First-principles data

* Li2InAlSe2S2 [C2]: r2SCAN static permittivity 7.5
* AuSiAs [R3m]: PBEsol (remark: doubtful) static permittivity 14.1
* CdV2O6 [C2/m], on the lattice of ZnV2O6: PBEsol (remark: doubtful) static permittivity 14.3
* ordered Zn0.5Cd0.5P2 [Pc]: r2SCAN static permittivity 10.3
* NaLa2TaO6 [P21/c], -2.4% biaxial strain in the (010) plane, other dimensions held: PBEsol static permittivity 23.5
* ordered Mg0.25Cd0.75Se [R3m]: PBEsol (remark: doubtful) static permittivity 10.1
* GaTaO4 [C2/m]: PBEsol static permittivity 13.8
* Sc2In2AlN5 [R3m], under an applied pressure of 4 GPa: r2SCAN static permittivity 33.4
* Ag2ScBO4 [I-4], +3.6% shear strain between [100] and [001]: PBEsol static permittivity 11.1
* Si2CN4 [Aea2], applied [001]–[100] shear of +0.75%: r2SCAN+D3(BJ)-ATM static permittivity 6.3
* Ca2CdTeO6 [R3]: r2SCAN static permittivity 12.2
* KNaCdTe2 [I-4m2]: PBEsol (remark: doubtful) static permittivity 17.0
* CaZrPbO5 [P-1], +2.4% uniaxial strain along [100]: PBEsol static permittivity 43.5
* Sr2Ca3Bi2O2 [P-4m2]: PBEsol (remark: doubtful) static permittivity 44.0
* CaMgSe2 [Cmcm]: PBEsol static permittivity 23.6
* orthorhombic LaScO3 [Pnma]: r2SCAN static permittivity 29.9; vs experiment: static permittivity = 30 (298 K)
* YNbO4 [I41/amd], applied [100]–[001] shear of +3%: PBEsol static permittivity 13.1
* ZnGa2ZrN4 [I-4]: PBEsol static permittivity 12.5
* Ba2Ca4SeS5 [C2/m]: PBEsol static permittivity 17.7
* Cs3Rb3H3BrCl2 [Cm]: r2SCAN+D3(BJ)-ATM static permittivity 6.3
* K2NiF4-type Ba2ZrO4, under an applied pressure of 6 GPa: r2SCAN static permittivity 28.0
* Cs3KH4O4 [P1]: r2SCAN static permittivity 10.9
* alpha-Zn2V2O7 [C2/c], -1.5% uniaxial strain along [001]: PBEsol static permittivity 9.8; vs experiment: unstrained Zn2V2O7 (C2/c): static permittivity = 9.67 (polycrystal, microwave dielectric measurement)
* Ag2Au2SnPbO4 [C2], biaxially strained by +1% in the (001) plane: PBEsol (remark: doubtful) static permittivity 15.7